formula & symmetry & case & expt. & method & remark & result \\
\hline
BaSrCuAsO & Pm & Pm order with 64% unlike pairs & - & SevenNet-0+D3(BJ) (machine-learned potential) & - & atomic volume 23 Å³/atom \\
LaCuAg₃Si₂ & Amm2 & - & - & r2SCAN meta-GGA & - & electronic DOS in a window of about ±0.2 eV centered on the Fermi energy 0.313 states/eV per atom \\
Sc₄AgHg₂In & R3̄m & - & - & AM05 & doubtful: it includes the strain energy of another functional's geometry & formation energy -0.5 eV/atom \\
SrCa₂WN₄ & Pmn2₁ & - & SrCa2WN4 (Pbca): volume 16.82 Å³/atom (diffraction) & HSE06 hybrid DFT & - & atomic volume 18 Å³/atom \\
CuAlSiTe₄ & I4̄ & -3% (001) biaxial strain & - & M06-HF & - & calculated direct band gap 6.754 eV \\
Ni₄Cu₃ & I4/mmm & - & - & r2SCAN meta-GGA & - & atomic volume 11 Å³/atom \\
Pd₃Co₄Ni & Pm & - & - & GGA-PBEsol & doubtful & electronic DOS in a window of about ±0.2 eV centered on the Fermi energy 1.043 states/eV per atom \\
MoW₆Al & R3̄m & - & - & GGA-PBEsol & - & elastic modulus C33 479.1 GPa; elastic modulus C44 108.6 GPa; ν (Hill average) 0.319; polycrystalline longitudinal elastic wave velocity v_l 5.185 km s⁻¹; polycrystalline shear wave velocity 2.675 km s⁻¹; elastic Debye temperature θ_D 357.8 K \\